crystal  space group  method  volume [Å³ per atom]  measured
orthorhombic ordered Mg0.8Cd0.2O  No. 71  DFT-LDA  9.9  -
rhombohedral LaY  No. 160  r2SCAN meta-GGA  35.1  -
wurtzite GaN  -  Stillinger-Weber (force field)  11.5  volume 11.52 Å³/atom (diffraction)
tetragonal BNi2  No. 140  GGA-PBE  8.8  volume 8.82 Å³/atom (diffraction)